{"formula": "TlMnCrS3", "sg": "P21/m, #11", "xc": "r²SCAN", "mean atomic volume [Å³ per atom]": 21.8}
{"formula": "Sc3MgRu4", "sg": "R-3m, #166", "xc": "r²SCAN", "mean atomic volume [Å³ per atom]": 15.9}
{"formula": "TlRe3Se4Cl2", "sg": "P-1", "xc": "r2SCAN+rVV10", "mean atomic volume [Å³ per atom]": 23.6}
{"formula": "Ba2CeNiO5", "sg": "Cmc21, #36", "xc": "r2SCAN+U", "mean atomic volume [Å³ per atom]": 16.7}
{"formula": "FeNi5Sb", "sg": "P4/mmm, #123", "xc": "r²SCAN", "mean atomic volume [Å³ per atom]": 12.9}
{"formula": "Nb2RhGa", "sg": "Pmmm, #47", "xc": "r²SCAN", "mean atomic volume [Å³ per atom]": 15.8}
{"formula": "CaNiBi2", "sg": "P4/nmm, #129", "xc": "r2SCAN+rVV10", "mean atomic volume [Å³ per atom]": 24.7}
{"formula": "Hf4GaC2", "sg": "Cmcm, #63", "xc": "r²SCAN", "mean atomic volume [Å³ per atom]": 15.7}
{"formula": "Mn2RhAu6", "sg": "C2/m, #12", "xc": "r²SCAN", "mean atomic volume [Å³ per atom]": 16.6}
{"formula": "Mg3AsN", "sg": "R-3c, #167", "xc": "r²SCAN", "mean atomic volume [Å³ per atom]": 14.9}
{"formula": "SnP4", "sg": "P21/c, #14", "xc": "r²SCAN", "mean atomic volume [Å³ per atom]": 22.4}
{"formula": "Pb5SnCl12", "sg": "C2/m, #12", "xc": "r2SCAN+rVV10", "mean atomic volume [Å³ per atom]": 29.9}
{"formula": "Na2Fe(CO3)(PO4)", "sg": "P21/m", "xc": "r2SCAN+U", "mean atomic volume [Å³ per atom]": 12.5}
{"formula": "PtAuSb", "sg": "C2/m, #12", "xc": "r²SCAN", "mean atomic volume [Å³ per atom]": 20.1}
{"formula": "Nb2V3Mo3", "sg": "Immm, #71", "xc": "r²SCAN", "mean atomic volume [Å³ per atom]": 15.2}
{"formula": "ErYO2(OH)2", "sg": "Pm, #6", "xc": "r²SCAN", "mean atomic volume [Å³ per atom]": 10.8}
{"formula": "Sr2IO6", "sg": "P4/mnc", "xc": "r²SCAN", "mean atomic volume [Å³ per atom]": 14.8}
{"formula": "C30H34", "sg": "P-1, #2", "xc": "r2SCAN+rVV10", "mean atomic volume [Å³ per atom]": 8.4, "measured": "volume = 9.24 Å³/atom (296 K, diffraction)"}
{"formula": "InGaCrF6", "sg": "C2, #5", "xc": "r2SCAN+U", "mean atomic volume [Å³ per atom]": 16.6}
{"formula": "Sr2RhPt3In4", "sg": "P-4m2, #115", "xc": "r²SCAN", "mean atomic volume [Å³ per atom]": 23.0}
{"formula": "LiTl2IrCl6", "sg": "P-3m1, #164", "xc": "r2SCAN+rVV10", "mean atomic volume [Å³ per atom]": 23.8}
{"formula": "Tl3TbAc2Te6", "sg": "C2/m, #12", "xc": "r2SCAN+rVV10", "mean atomic volume [Å³ per atom]": 37.9}
{"formula": "Ba2SrThSe7", "sg": "Imm2, #44", "xc": "r2SCAN+rVV10", "mean atomic volume [Å³ per atom]": 30.6}
{"formula": "Sc4PdZnAl2", "sg": "R-3m, #166", "xc": "r²SCAN", "mean atomic volume [Å³ per atom]": 18.9}